First-principles data

Within r²SCAN, Sc2BiAlO6 (P-6m2) is found to have a cell volume per atom of 13 Å^3/atom.
tetragonal perovskite SrSnO3 was studied in MACE-MPA-0 (machine-learned potential), where its cell volume per atom equals 14 Å^3/atom. In the lab, SrSnO3 (Pnma) shows a volume of 13.13 Å³/atom (diffraction).
A-type La2O3 was studied in PBEsol, where its cell volume per atom equals 16 Å^3/atom. Experiment gives La2O3 (Ia-3) a volume of 18.62 Å³/atom (diffraction).
HfO2 (P-3m1) was studied in r2SCAN+rVV10, where its cell volume per atom equals 14 Å^3/atom. When HfO2 (P21/c) is measured, the volume is 11.53 Å³/atom (diffraction).
Within r²SCAN, NaCuH2Se2 (C2) (remark: doubtful: it relaxed to a cell whose proportions differ from the given one's by over 8%) is found to have a cell volume per atom of 21 Å^3/atom.
Zr2PbSi (Pmn2_1) was studied in PBE, where its cell volume per atom equals 22 Å^3/atom.
Within CHGNet 0.3.0 (machine-learned potential), YVO3 (Imma) (+2% uniaxial strain along [010]) is found to have a cell volume per atom of 12 Å^3/atom. Experiment gives unstrained YVO3 (Pnma) a volume of 11.14 Å³/atom (diffraction).
Within PBEsol, Li4BaMgSi2 (Pmm2) (-3.6% biaxial strain in the (100) plane) is found to have a cell volume per atom of 19 Å^3/atom.